Within PBEsol, PdNiPt$_{8}$ (space group P4/m, #83) ((001) plane strained biaxially by -1.6%) is found to have a mean atomic volume of 14.4 Å³/atom.
Within HISS, InTeS (space group Cmcm, #63) (P = 3 GPa) is found to have a frequency of the lowest Γ-point optical mode (negative values denote imaginary frequencies) of -59.93 cm^-1.
AuV (space group P2/m, #10) was studied in PBEsol (remark: doubtful: the cells may differ in a second way, such as a distortion that only some of them made, so their differences needn't come from the stated change), where its near-Fermi-level density of states (DOS, window half-width ≈ 0.4 eV) equals 1.088 states/eV per atom and its largest normal-mode wavenumber at the simulation cell's Brillouin-zone center equals 251.5 cm^-1.
SnAgPdHf (space group F$\bar{4}$3m, #216) was studied in PET-OMat-S (machine-learned potential) (remark: without LO-TO splitting), where its highest optical phonon frequency at Γ equals 129 cm^-1.
Within HSE06, Rb2GeF4Br2 (space group I4/mmm) is found to have a ΔH$_{f}$ of -2.33 eV per atom.
Within PBEsol, Zn$_{2}$SeTe (space group I$\bar{4}$2d, #122) is found to have an electron effective mass of 0.09 m_e.
Within PBEsol, fluorite-type Sn$_{2}$Pt ((111) plane strained biaxially by -1%) is found to have a frequency of the lowest Γ-point optical mode (negative values denote imaginary frequencies) of 125.8 cm^-1.
Within r2SCAN, PbZn3SSe3 (space group P3m1) is found to have a ΔH$_{f}$ of -0.73 eV per atom.
GaScN$_{2}$ (space group Pmc2$_{1}$, #26) was studied in HSE06, where its calculated smallest direct gap equals 3.732 eV.
Within PET-OMat-S (machine-learned potential), Fe2CoGa (space group F-43m) is found to have a mean atomic volume of 11.6 Å³/atom. In the lab, Fe2CoGa (Fm-3m) shows a volume of 11.99 Å³/atom (diffraction).
SbSO (space group I4/mmm) (+1% uniaxial strain along [110]) was studied in PET-MAD-S 1.6 (machine-learned potential), where its strain-induced change in total energy equals 0.875 meV atom⁻¹ and its uniaxial stress (tension positive) equals 1.666 GPa.
AgSeO3 (space group P21/m) (+4.5% biaxial strain in the (001) plane, other dimensions held) was studied in r2SCAN (remark: without LO-TO splitting), where its highest optical phonon frequency at Γ equals 836 cm^-1.